Simulation summary

PBEsol run on InAl3La4O4 (I4mm) finished: mean atomic volume = 22.1 Å^3/atom
PET-OMAD-S (machine-learned potential) run on In9Au3SrBa2 (Fmm2) finished: mean atomic volume = 26.6 Å^3/atom
rigid-ion Morse (force field) run on TiZrBa2O6 (Fm-3m) finished: mean atomic volume = 13.7 Å^3/atom
PET-OMat-S (machine-learned potential) run on BaSnRhGe2 (Fmm2) finished: mean atomic volume = 23.6 Å^3/atom
PBEsol run on CdAlNi12Mn2 (I4/mmm) finished: mean atomic volume = 11.2 Å^3/atom
PBEsol run on Nb2CN (Imm2) (remark: doubtful: it relaxed to a cell whose proportions differ from the given one's by over 8%) finished: mean atomic volume = 10.9 Å^3/atom
MACE-MPA-0 (machine-learned potential) run on Al7NiTi4 (Immm) finished: mean atomic volume = 15.3 Å^3/atom
PBEsol run on Mg2KCsSb2 (P4mm) finished: mean atomic volume = 33.8 Å^3/atom
vdW-DF2 run on Pt6Pd2Ru (Immm) (remark: doubtful: the cells may be in different spin or electronic states, so their differences needn't come from the stated change) finished: mean atomic volume = 17.1 Å^3/atom
PBEsol run on PtRuP (F-43m) finished: mean atomic volume = 14.2 Å^3/atom
r2SCAN run on TlSbTeO6 (P312) finished: mean atomic volume = 16.7 Å^3/atom
PBEsol run on Y3Ge2 (P4/mbm) finished: mean atomic volume = 23.6 Å^3/atom
vdW-DF-cx run on Pb4ZnCdSn2Te8 (I4/mmm) finished: mean atomic volume = 31.8 Å^3/atom
r2SCAN run on CdZn4S4Se (I-4m2) finished: mean atomic volume = 21.3 Å^3/atom
r2SCAN run on InBaP (P4/nmm) finished: mean atomic volume = 33.4 Å^3/atom
PBEsol run on Zn4Si3GeO12 (Cm) finished: mean atomic volume = 12.7 Å^3/atom
PBEsol run on ZrPd8 (Immm) finished: mean atomic volume = 15.0 Å^3/atom
r2SCAN run on Sc4AsTe2Se2 (C2/m) finished: mean atomic volume = 24.7 Å^3/atom
r2SCAN run on Ga5NiPdSr (Imm2) finished: mean atomic volume = 18.0 Å^3/atom
MEAM (force field) run on Nb7Fe6 (R-3m) finished: mean atomic volume = 15.0 Å^3/atom
PBEsol run on InAlCoZr3Hf3 (P-6) finished: mean atomic volume = 19.8 Å^3/atom
PBEsol run on Zr5HfC2P2 (Amm2) finished: mean atomic volume = 16.1 Å^3/atom
PBEsol run on Co5WSi4 (P4/mmm) finished: mean atomic volume = 10.8 Å^3/atom
PBEsol run on ZnHgMgS3 (Imm2) finished: mean atomic volume = 22.3 Å^3/atom
MACE-MPA-0 (machine-learned potential) run on Co2Pt5Fe3 (P2/m) finished: mean atomic volume = 13.9 Å^3/atom
PBEsol run on CuLi5Sb2S8 (P1) finished: mean atomic volume = 21.0 Å^3/atom
r2SCAN run on Lu3ScC2F4 (Cm) finished: mean atomic volume = 13.3 Å^3/atom
MACE-MPA-0 (machine-learned potential) run on Fe2Sc4Si3Ge (Cm) finished: mean atomic volume = 16.3 Å^3/atom
r2SCAN run on MoW4Ta (P2_1/m) finished: mean atomic volume = 16.1 Å^3/atom
LDA run on B1 sodium bromide finished: mean atomic volume = 24.6 Å^3/atom [experiment: volume = 26.65 Å³/atom (305 K, diffraction)]
PBEsol run on NbTi (P4/nmm) finished: mean atomic volume = 17.0 Å^3/atom
HSE06 run on Cd6SSe4Te (C2) finished: mean atomic volume = 29.3 Å^3/atom